Computed values

[OFR2] CdRh2 (Fd-3m): average DOS within approximately ±0.2 eV of the Fermi level = 1.181 states/eV per atom
[MACE-MPA-0 (machine-learned potential)] MgRuGa (Cmcm): formation energy from the elements = -0.26 eV/atom
[GAM] HfMoNiSi2 (I-4m2): average DOS within approximately ±0.2 eV of the Fermi level = 0.630 states/eV per atom
[DFT (r2SCAN)] BeHgS2 (P-4m2), -0.75% axial strain in the [001] direction: a-axis length = 3.723 Å, unit-cell parameter c = 5.637 Å, calculated density = 5.818 g cm⁻³, average nearest-neighbor distance = 2.253 Å, minimum first-shell coordination distance d_min of Hg = 2.540 Å, largest Hg–ligand distance in the first coordination shell = 2.540 Å
[r²SCAN+rVV10] Ni2GeSb (P-6m2): average volume per atom = 15.3 Å^3/atom
[EAM (force field)] Ta2W3Mo2 (R-3m): average volume per atom = 16.4 Å^3/atom
[AM05] B1 aluminum nitride (remark: without LO-TO splitting): highest optical phonon frequency at Γ = 469 cm⁻¹; vs observed: AlN (F-43m): highest zone-centre phonon 646 cm⁻¹ (film, infrared spectroscopic ellipsometry)
[DFT (PBEsol)] TiGe3C4 (R3m): average volume per atom = 12.2 Å^3/atom
[DFT (r2SCAN)] Ga6PAs3Sb2 (P-4m2): theoretical bandgap energy = 0.52 eV
[DFT (PBEsol)] NaMg2AlTe4 (I-42m), at 1.5 GPa: lowest ω_opt(Γ) (< 0 if imaginary) = 35.37 cm⁻¹, ε∞ (isotropic average) = 5.948, n_avg (long-wavelength limit, mean over directions) = 2.439, birefringence n∥ − n⊥ relative to the optic axis = -0.028
[hybrid DFT (HSE06)] MgPt2In (P4/mmm): formation energy from the elements = -0.83 eV/atom
[DFT (PBEsol)] TiCu3 (P4/mmm): bulk modulus = 147 GPa
[mBJ] LiCuSc2Te4 (I-42m): theoretical bandgap energy = 1.55 eV
[MACE-MPA-0+D3(BJ) (machine-learned potential)] InGa7Se6S2 (P3m1), -1% uniaxial strain along [11-20]: average volume per atom = 24.5 Å^3/atom
[rVV10] Hf2S3Se (P-3m1) (remark: without LO-TO splitting): highest optical phonon frequency at Γ = 319 cm⁻¹
[DFT (PBEsol)] TaNbWMo (I4/mmm), biaxially strained by -1% in the (001) plane: average volume per atom = 16.2 Å^3/atom
[DFT (r2SCAN)] tungsten diarsenide (WAs2) (C2/m) (remark: without LO-TO splitting): highest optical phonon frequency at Γ = 292 cm⁻¹
[DFT (PBEsol)] MgBeZn2Te4 (P3m1): elastic stiffness constant C13 = 27.09 GPa, elastic stiffness constant C33 = 99.77 GPa, elastic stiffness constant C44 = 15.58 GPa, isotropic Poisson ratio (VRH) = 0.310, speed of sound (longitudinal, polycrystalline) = 3.848 km s⁻¹, transverse elastic wave velocity in the polycrystal = 2.020 km s⁻¹
[hybrid DFT (HSE06)] Y2TiNbGe2 (P-4m2) (remark: without LO-TO splitting): highest optical phonon frequency at Γ = 276 cm⁻¹
[DFT (PBEsol)] Rh3Ag (Cmmm), cell parameters taken from Pd3Ag: average DOS within approximately ±0.2 eV of the Fermi level = 1.865 states/eV per atom, mean Fermi velocity ⟨vF⟩ = 2.848 10⁵ m/s, free-carrier plasma energy averaged over all directions = 6.174 eV, directionally averaged resistivity–mean free path product = 5.012 10⁻¹⁶ Ω m²
[PET-OMAD-S (machine-learned potential)] MgPb3Sn2Te6 (C2/m), at 8 GPa: average volume per atom = 27.3 Å^3/atom
[DFT (r2SCAN)] CsNaLi4AsP (Pmm2) (remark: without LO-TO splitting): highest optical phonon frequency at Γ = 467 cm⁻¹
[rMS-RPBEl] TiTaMnNi (F-43m), cell parameters taken from TiTaMnIr: magnetization M = 0.25 μ_B/atom
[hybrid DFT (HSE06)] CuHg2AlTe4 (Cm): theoretical bandgap energy = 0.77 eV
[PET-OMAD-S (machine-learned potential)] Ba2NiPdO6 (P3m1) (remark: doubtful): average volume per atom = 13.8 Å^3/atom
[DD-PBE0] barium aluminum tantalate (Ba2AlTaO6) (Fm-3m), under an applied pressure of 15 GPa: theoretical Eg (direct) = 5.602 eV
[DFT (r2SCAN)] Sr2Li2CoO2S2 (I4/mmm) (remark: doubtful: the cell isn't fully relaxed): average volume per atom = 16.1 Å^3/atom
[rev-vdW-DF2] LaYSbTe (R3m): formation energy from the elements = -1.40 eV/atom
[DFT (LDA)] La3CAs (Pm-3m): average volume per atom = 25.4 Å^3/atom
[MACE-MPA-0 (machine-learned potential)] V6WPt (I4/mmm): Hill shear modulus = 79.08 GPa, Hill Young's modulus EH = 213.6 GPa, elastic stiffness constant C11 = 335.7 GPa, elastic stiffness constant C12 = 186.7 GPa, elastic stiffness constant C13 = 186.7 GPa, elastic stiffness constant C33 = 354.6 GPa
[PET-OMat-S (machine-learned potential)] Ta5Cu (C2/m): Hill shear modulus = 53.07 GPa, Hill Young's modulus EH = 145.3 GPa, isotropic Poisson ratio (VRH) = 0.369, speed of sound (longitudinal, polycrystalline) = 4.072 km s⁻¹, transverse elastic wave velocity in the polycrystal = 1.855 km s⁻¹, Debye temperature from elastic constants = 240.4 K
[GFN1-xTB (tight binding)] titanium monoselenide (TiSe) (P-6m2): average DOS within approximately ±0.2 eV of the Fermi level = 3.729 states/eV per atom, mean Fermi velocity ⟨vF⟩ = 0.488 10⁵ m/s